DFT results

CdGa2SnAs4 (space group I-42m), Sc-for-Sn substitution (ScSn), 1 in 5 | HSE | calculated largest gap near EF: 0.818 eV | calculated HOMO-LUMO energy gap ΔEHL: 0.000 eV
zirconium orthosilicate (space group I4_1/amd), Ce-for-Zr substitution (CeZr), 1 in 6 | r²SCAN | calculated largest gap near EF: 2.363 eV | calculated HOMO-LUMO energy gap ΔEHL: 2.363 eV; vs expt.: undoped ZrSiO4 (body-centred tetragonal, I41/amd): band gap 6.5 eV (approximate)
trigonal GST-147, W-for-Sb substitution (WSb) (site 2 of 2), 1 in 16 | PBE0 | calculated largest gap near EF: 0.899 eV | calculated HOMO-LUMO energy gap ΔEHL: 0.899 eV | net spin magnetic moment per cell: 3 μB | highest spin moment of any atom: 2.116 μB; vs expt.: GeSb4Te7 (amorphous): optical gap 0.5 eV (film, optical transmission)
Sr4PbSe5 (space group I4/m), neutral Pb-on-Sr antisite (PbSr), 30-atom cell | HSE | calculated largest gap near EF: 2.702 eV | calculated HOMO-LUMO energy gap ΔEHL: 2.702 eV
lithium nitridovanadate (space group P4_2/nmc), neutral N-on-Li antisite (N_{Li}) (next to 4 Li, 4 N and 2 V), 48-atom cell | M08-SO (remark: doubtful) | calculated largest gap near EF: 4.855 eV
Fr2MgH4 (space group I4/mmm), neutral Mg vacancy (VMg), 63-atom cell | PBE0 (remark: doubtful: a hybrid seldom loses a moment, so this one has probably kept a false state from its start) | calculated largest gap near EF: 3.499 eV | net spin magnetic moment per cell: 0.000 μB | highest spin moment of any atom: 0.143 μB
Ba2In2O5 (space group Ima2), Ge substituting for In (6-fold site), 1 in 8 | DFT-LDA | calculated largest gap near EF: 0.776 eV | calculated HOMO-LUMO energy gap ΔEHL: 0.000 eV; vs expt.: Ba2In2O5 (Ima2): optical gap 2.94 eV (at an unstated temperature, by diffuse reflectance spectroscopy, on a polycrystal)
Mg2Zn5O7 (space group C2/m), Al-for-Zn substitution (AlZn) (site 1 of 3), 1 in 15 | optB88-vdW | calculated largest gap near EF: 1.833 eV | calculated HOMO-LUMO energy gap ΔEHL: 0.000 eV
kesterite Cu2ZnGeS4 (space group I-4), Cd substituting for Ge, 1 in 4 | HSE | calculated largest gap near EF: 1.467 eV | calculated HOMO-LUMO energy gap ΔEHL: 0.000 eV; vs expt.: undoped Cu2ZnGeS4 (I-4): band gap 2.07 eV (300 K, optical transmission)
Mg4P6N12S (space group I-43m) | r²SCAN | calculated largest gap near EF: 5.517 eV | calculated HOMO-LUMO energy gap ΔEHL: 5.517 eV
Ba2Sc2O5 (space group C2/c), H substituting for O (site 2 of 4), 1 in 20 | HSE (remark: doubtful: two programs disagree under PBEsol) | calculated largest gap near EF: 2.660 eV | calculated HOMO-LUMO energy gap ΔEHL: 1.048 eV | net spin magnetic moment per cell: 1 μB
KHTe (space group P1) | HISS (remark: doubtful) | calculated largest gap near EF: 1.348 eV | calculated HOMO-LUMO energy gap ΔEHL: 1.348 eV
cobalt phosphoselenide (space group P2_13), neutral Co-on-P antisite (CoP), 48-atom cell | HSE | calculated largest gap near EF: 1.633 eV | calculated HOMO-LUMO energy gap ΔEHL: 1.633 eV
ordered Zr0.75Ti0.25O2 (space group Fmm2) | DD-PBE0 | calculated largest gap near EF: 5.057 eV | calculated HOMO-LUMO energy gap ΔEHL: 5.057 eV
orthorhombic molybdenum(VI) oxide, vanadium-for-Mo substitution, 25% V | r2SCAN+rVV10 | calculated largest gap near EF: 1.222 eV | calculated HOMO-LUMO energy gap ΔEHL: 0.000 eV; vs expt.: undoped MoO3 (α, orthorhombic, Pnma): optical gap 3.1 eV (powder, 298 K, approximate, UV-Vis diffuse reflectance)
CuI2O6 (space group P21/m) | r2SCAN+D3(BJ) | calculated largest gap near EF: 1.389 eV | calculated HOMO-LUMO energy gap ΔEHL: 1.145 eV